DFT (LDA) predicts that a neutral tin vacancy defect (Vac<sub>Sn</sub>) in cesium hexachlorostannate [Fm-3m, no. 225] (36-atom supercell) has a mean outward shift of the defect site's first shell of neighbours of -0.229 Å and a largest shift of a host atom of 1.178 Å.
DFT (PBEsol) gives a (110)-oriented Fe<sub>2</sub>Ni surface [I4/mmm, no. 139] (5.2 Å thin film) a mean distance to the nearest neighbour of 2.424 Å, a distance between the film's outermost nuclei of 3.420 Å and a shortest distance between two atoms of 2.413 Å.
rigid-ion Morse (force field) gives Mg2Zn2SnGe3O12 [R3] a shear modulus (Hill average) of 79.21 GPa, a Young's modulus (Hill average) of 206.8 GPa, an elastic constant C11 of 350.1 GPa, an elastic constant C12 of 142.5 GPa, an elastic constant C13 of 86.52 GPa and an elastic constant C33 of 284.5 GPa.
PET-OMat-S+D3(BJ) (machine-learned potential) gives In4Sb4SeSTe10 [P1] a bulk modulus of 34 GPa.
DFT (PBEsol) gives Ba<sub>2</sub>Sr<sub>2</sub>Mg<sub>2</sub>P<sub>3</sub>Cl<sub>3</sub> [Cm, no. 8] (remark: doubtful: the gap is so narrow that the bands may be crossed or inverted) a theoretical band gap of 0.04 eV.
DFT (PBE) gives a (110)-oriented PdNiAg<sub>2</sub> surface [Pmmm, no. 47] (9.1 Å thin film) a net moment of 0.14 μB per atom.
RPBE+D3(BJ) gives a (11-20)-oriented Hg<sub>2</sub>SeTe surface [P3m1, no. 156] (6.6 Å thin film) (remark: doubtful: it includes the strain energy of another functional's geometry) a surface energy of 0.40 J/m².
DFT (PBEsol) predicts that a (001)-oriented SrNiO<sub>2</sub> surface [Cmcm, no. 63] (5.6 Å thin film) has a net moment of 0.17 μB per atom.
DFT (PBEsol) gives a (010)-oriented Ga<sub>4</sub>Al<sub>2</sub>Sb<sub>3</sub>As<sub>3</sub> surface [Cm, no. 8] (12.5 Å thin film) an ionization potential of 4.74 eV.
MACE-MPA-0 (machine-learned potential) predicts that a neutral nitrogen vacancy defect (Vac<sub>N</sub>) (site 8 of 8) in GaAl<sub>7</sub>N<sub>8</sub> [Cm, no. 8] (32-atom cell, μ<sub>i</sub> = μ<sub>i</sub>(pure element)) has a defect formation energy of 5.33 eV.
DFT (r2SCAN) gives ZrTiN<sub>2</sub> [P4/mmm, no. 123] a density of states within about 0.2 eV of the Fermi level of 0.416 states/eV per atom and a mean Fermi velocity of 7.360 10⁵ m/s.
r²SCAN+D4 predicts that a sulfur substitutional on arsenic (S<sub>As</sub>) (site 4 of 4) in Ga<sub>3</sub>Al<sub>2</sub>PAs<sub>4</sub> [R3m, no. 160] (with 6.25% sulfur) has a theoretical widest gap near the Fermi level of 0.997 eV and a theoretical gap between filled and empty levels of 0.000 eV.
DFT (LDA) predicts that a (100)-oriented W<sub>3</sub>Mo<sub>2</sub> surface [C2/m, no. 12] (6.4 Å thin film) has a surface energy of 3.93 J/m².
DFT (PBEsol) predicts that a gallium substitutional on aluminum (Ga<sub>Al</sub>) in aluminum phosphate [I-4, no. 82] (on 1 of 5 sublattice sites) has a lattice constant a of 5.004 Å, a lattice constant c of 7.413 Å, a mean distance from the doped site to its 4 nearest neighbours of 1.822 Å and a change in volume per atom of -1.220 %.
When GaSb (cubic, F-43m) is measured, the electron affinity is 4.06 eV (300 K). PBE0+D3(BJ)-ATM gives a (11-20)-oriented 2H-gallium antimonide surface (12.8 Å thin film) an electron affinity of 3.40 eV.
Measurements on bulk Si (diamond, Fd-3m) find a smallest direct gap of 3.4 eV (approximate). DFT (PBEsol) gives a (001)-oriented silicon surface (d<sub>slab</sub> = 21.8 Å, hydrogen termination) a theoretical smallest direct gap of 0.687 eV.
DFT (r2SCAN) predicts that PbGe<sub>3</sub>Se<sub>4</sub> [I4/mmm, no. 139] (remark: doubtful: it includes the strain energy of another functional's geometry) has an energy of formation of -0.22 eV per atom.
GFN1-xTB (tight binding) gives SnSi<sub>5</sub>Ge<sub>5</sub>C [Cm, no. 8] an energy of mixing from SnSi5Ge6 and SnSi5C6 in the Cm structure of 76.74 meV/atom.
Measurements on the (10-10) surface of ZnO (P63mc) find an ionisation energy of 8 eV ((10-10) face). HSE06@PBE gives a (10-10)-oriented zinc oxide surface (8.4 Å thin film) an ionization potential of 7.34 eV.
As measured, undoped PbSe (Fm-3m) has a band gap of 0.28 eV (direct). DFT (r2SCAN) predicts that a gold substitutional on lead (Au<sub>Pb</sub>) in rocksalt lead selenide [Fm-3m, no. 225] (on 1 of 16 sublattice sites) (remark: doubtful: the moment doesn't fit the electron count, so bands are partly filled on this k-mesh) has a theoretical widest gap near the Fermi level of 0.599 eV and a theoretical gap between filled and empty levels of 0.000 eV.
DFT (r2SCAN) gives the (010) surface of Fe3CoPdNi [Cm] (3.6 Å film) (remark: doubtful: it includes the strain energy of another functional's geometry) a surface energy of 2.24 J/m².
EAM (force field) predicts that a (110)-oriented NiFe surface [P4mm, no. 99] (3.5 Å thin film) has a surface energy of 1.72 J/m².
PBE+D3(BJ) predicts that a neutral Sn vacancy (next to 3 S and 3 Te) in Sn2S3Te [P3m1] (24-atom cell, from the pure elements) has a defect formation energy of 1.35 eV.
DFT (PBEsol) gives VFeSb [F-43m] a shear modulus (Hill average) of 64.30 GPa, a Young's modulus (Hill average) of 172.2 GPa, an elastic constant C11 of 311.1 GPa, an elastic constant C12 of 112.5 GPa, an elastic constant C44 of 47.73 GPa and a Poisson's ratio (Hill average) of 0.339.